First-principles data

crystal, space group, case, experiment, theory, remark, result
Sn7S2Se2Te3, No. 12, uniaxial [100] strain of +1.5%, -, DFT-PBEsol, -, unit-cell parameter a 19.04 Å; lattice parameter b 4.258 Å; c 10.30 Å; crystallographic density Dx 6.131 g/cm3; average nearest-neighbour interatomic distance 2.934 Å; shortest Sn nearest-neighbour distance 2.851 Å
PtPdFe2Te8, No. 12, (001)-plane biaxial strain: +2%, -, DFT-PBEsol, -, unit-cell parameter a 10.81 Å; lattice parameter b 7.884 Å; c 8.615 Å; crystallographic density Dx 8.343 g/cm3; average nearest-neighbour interatomic distance 2.582 Å; largest Te–ligand distance in the first coordination shell 2.730 Å
In12NiCo, No. 139, (110)-plane biaxial strain: +1.5%, -, DFT-r2SCAN, -, unit-cell parameter a 6.341 Å; c 16.38 Å; crystallographic density Dx 7.545 g/cm3; average nearest-neighbour interatomic distance 2.831 Å; shortest In nearest-neighbour distance 2.679 Å; largest In–ligand distance in the first coordination shell 3.458 Å
HfZnLaAs3, No. 11, -, -, DFT-r2SCAN, -, unit-cell parameter a 8.062 Å; lattice parameter b 3.969 Å; c 8.930 Å; crystallographic density Dx 7.321 g/cm3; average nearest-neighbour interatomic distance 2.641 Å; conventional unit cell angle β 105.3 °
δ-SnAu, No. 194, -, "a = 4.314, c = 5.512 Å (NiAs type), density 11.74 g/cm³ (δ, NiAs type)", DFT-r2SCAN, -, unit-cell parameter a 4.360 Å; c 5.587 Å; crystallographic density Dx 11.40 g/cm3; average nearest-neighbour interatomic distance 2.836 Å; shortest Au nearest-neighbour distance 2.793 Å; largest Au–ligand distance in the first coordination shell 2.879 Å
CrV2S4, P-1, -, -, DFT-PBEsol, -, unit-cell parameter a 3.167 Å; lattice parameter b 5.763 Å; c 6.289 Å; crystallographic density Dx 4.664 g/cm3; average nearest-neighbour interatomic distance 2.307 Å
NiLa4O8, No. 65, uniaxial [001] strain of +1%, -, DFT-r2SCAN, -, unit-cell parameter a 5.288 Å; lattice parameter b 12.66 Å; c 5.360 Å; crystallographic density Dx 6.868 g/cm3; average nearest-neighbour interatomic distance 2.091 Å; shortest Ni nearest-neighbour distance 1.829 Å
AlGa2PAs2, No. 44, (010)-plane biaxial strain: -3%, -, DFT-PBEsol, -, unit-cell parameter a 3.842 Å; lattice parameter b 4.041 Å; c 16.24 Å; crystallographic density Dx 4.575 g/cm3; average nearest-neighbour interatomic distance 2.372 Å; shortest P nearest-neighbour distance 2.339 Å
HCl, No. 225, at 1.5 GPa, "HCl (β, Fm-3m) at ambient pressure: density 1.47 g/cm³ (107 K)", r²SCAN+rVV10, -, unit-cell parameter a 4.466 Å; crystallographic density Dx 2.718 g/cm3; average nearest-neighbour interatomic distance 2.233 Å
VNiRbO4, No. 62, -, -, PBE+U, -, unit-cell parameter a 9.008 Å; lattice parameter b 5.639 Å; c 10.49 Å
InPdF6, No. 2, -, -, DFT-r2SCAN, -, unit-cell parameter a 5.030 Å; lattice parameter b 5.085 Å; c 5.577 Å; crystallographic density Dx 5.126 g/cm3; average nearest-neighbour interatomic distance 1.995 Å
NbTiSi4, No. 22, uniaxial [010] strain of -2.4%, -, DFT-r2SCAN, -, unit-cell parameter a 4.806 Å; lattice parameter b 8.120 Å; c 8.610 Å; crystallographic density Dx 5.004 g/cm3; average nearest-neighbour interatomic distance 2.541 Å; shortest Nb nearest-neighbour distance 2.582 Å
ordered LaCo2In0.5Ga1.5, No. 115, uniaxial [001] strain of +1%, -, DFT-r2SCAN, -, unit-cell parameter a 4.191 Å; c 10.11 Å; crystallographic density Dx 7.832 g/cm3; average nearest-neighbour interatomic distance 2.585 Å; shortest La nearest-neighbour distance 3.148 Å; largest La–ligand distance in the first coordination shell 3.491 Å
La4CuAg2In, R-3m, -, -, DFT-r2SCAN, -, unit-cell parameter a 5.401 Å; c 26.21 Å; crystallographic density Dx 7.145 g/cm3; average nearest-neighbour interatomic distance 3.173 Å
Li2MgHgF6, P4/mmm, -, -, r²SCAN+D3(BJ), -, unit-cell parameter a 4.215 Å; c 8.588 Å; crystallographic density Dx 3.840 g/cm3; average nearest-neighbour interatomic distance 2.142 Å
Pd6Fe2V, No. 69, uniaxial [001] strain of -3%, -, DFT-PBEsol, doubtful, unit-cell parameter a 3.882 Å; lattice parameter b 11.34 Å; c 11.15 Å; crystallographic density Dx 10.84 g/cm3; average nearest-neighbour interatomic distance 2.581 Å; shortest Pd nearest-neighbour distance 2.580 Å
Y3Pd2Al, P4/mmm, -, -, DFT-r2SCAN, -, unit-cell parameter a 3.515 Å; c 10.80 Å; crystallographic density Dx 6.303 g/cm3; average nearest-neighbour interatomic distance 3.037 Å
ZrGeTe4, No. 36, at 1.5 GPa, "ZrGeTe4 (Cmc21): a = 3.979, b = 15.93, c = 10.996 Å (150 K, diffraction, on the paper's own axes)", r²SCAN+rVV10, -, unit-cell parameter a 3.979 Å; lattice parameter b 15.74 Å; c 10.98 Å; crystallographic density Dx 6.515 g/cm3; average nearest-neighbour interatomic distance 2.727 Å; mean bond length between the Zr site and its 8 nearest neighbours 2.964 Å
Cs2MoI3Br3, P-3m1, -, -, DFT-r2SCAN, -, unit-cell parameter a 7.912 Å; c 13.08 Å; crystallographic density Dx 4.600 g/cm3; average nearest-neighbour interatomic distance 2.936 Å; shortest I nearest-neighbour distance 2.768 Å; largest I–ligand distance in the first coordination shell 2.768 Å
SnBaK2I6, No. 146, -, -, DFT-HSE06, -, unit-cell parameter a 8.714 Å; c 22.64 Å; crystallographic density Dx 3.665 g/cm3; average nearest-neighbour interatomic distance 3.291 Å; shortest I nearest-neighbour distance 3.192 Å; largest I–ligand distance in the first coordination shell 3.639 Å
In5SnSb2AsTe, P1, +2% biaxial strain in the (001) plane, -, DFT-r2SCAN, -, unit-cell parameter a 6.633 Å; lattice parameter b 8.111 Å; c 7.863 Å; crystallographic density Dx 5.393 g/cm3; average nearest-neighbour interatomic distance 2.770 Å; shortest Sb nearest-neighbour distance 2.850 Å
Al5GaInP7, No. 160, -, -, DFT-HSE06, -, unit-cell parameter a 3.912 Å; c 67.17 Å; crystallographic density Dx 3.001 g/cm3; average nearest-neighbour interatomic distance 2.377 Å; shortest P nearest-neighbour distance 2.353 Å; largest P–ligand distance in the first coordination shell 2.547 Å
CuFeNb3, No. 69, -, -, DFT-r2SCAN, -, unit-cell parameter a 5.269 Å; lattice parameter b 8.504 Å; c 14.20 Å; crystallographic density Dx 8.314 g/cm3; average nearest-neighbour interatomic distance 2.455 Å; shortest Nb nearest-neighbour distance 2.477 Å
MoZr2Ge2Si4, No. 5, at 6 GPa, -, DFT-r2SCAN, -, unit-cell parameter a 4.855 Å; lattice parameter b 8.483 Å; c 6.708 Å; crystallographic density Dx 6.443 g/cm3; average nearest-neighbour interatomic distance 2.574 Å; mean bond length between the Zr site and its 10 nearest neighbours 2.766 Å
CrBaO4, No. 88, -, "CrBaO4 (Pnma): density 4.5 g/cm³ (288 K, printed as specific gravity)", DFT-HSE06, -, unit-cell parameter a 5.344 Å; c 13.22 Å; crystallographic density Dx 4.458 g/cm3; average nearest-neighbour interatomic distance 1.825 Å; shortest Ba nearest-neighbour distance 2.792 Å; largest Ba–ligand distance in the first coordination shell 2.804 Å
ordered Sn0.5Ge0.5S0.5Se0.5, No. 11, -, -, r²SCAN+rVV10, -, unit-cell parameter a 4.444 Å; lattice parameter b 3.898 Å; c 11.21 Å; crystallographic density Dx 5.170 g/cm3; average nearest-neighbour interatomic distance 2.522 Å; conventional unit cell angle β 90.67 °
SnMn2Li2O6, No. 64, -, -, PBE+U, -, unit-cell parameter a 8.971 Å; lattice parameter b 5.573 Å; c 10.29 Å
ordered Cs0.5K0.5O4Br0.5Cl0.5, No. 160, -, -, DFT-HSE06, -, unit-cell parameter a 5.946 Å; c 22.03 Å; crystallographic density Dx 3.067 g/cm3; average nearest-neighbour interatomic distance 1.789 Å
C22H12N2O2S, P-1, -, "a = 7.175, b = 10.612, c = 10.682 Å (173.1 K, X-ray diffraction, on the paper's own axes)", rVV10, -, unit-cell parameter a 7.109 Å; lattice parameter b 10.51 Å; c 10.60 Å; crystallographic density Dx 1.581 g/cm3; average nearest-neighbour interatomic distance 1.207 Å; shortest O nearest-neighbour distance 1.458 Å
C34H24S2, No. 15, -, "a = 27.808, b = 5.522, c = 17.863 Å (93.1 K, X-ray diffraction, on the paper's own axes)", r²SCAN+D3(BJ), -, unit-cell parameter a 27.55 Å; lattice parameter b 5.420 Å; crystallographic density Dx 1.414 g/cm3; average nearest-neighbour interatomic distance 1.155 Å; conventional unit cell angle β 117.4 °
HfZr2Ag, P4/mmm, -1% biaxial strain in the (110) plane, -, DFT-r2SCAN, -, unit-cell parameter a 3.188 Å; c 8.335 Å; crystallographic density Dx 9.190 g/cm3; average nearest-neighbour interatomic distance 3.028 Å; shortest Ag nearest-neighbour distance 3.003 Å; largest Ag–ligand distance in the first coordination shell 3.188 Å
Cu11Ir, No. 189, -, -, DFT-r2SCAN, -, unit-cell parameter a 4.423 Å; c 8.369 Å; crystallographic density Dx 10.44 g/cm3; average nearest-neighbour interatomic distance 2.537 Å; shortest Ir nearest-neighbour distance 2.554 Å; largest Ir–ligand distance in the first coordination shell 2.588 Å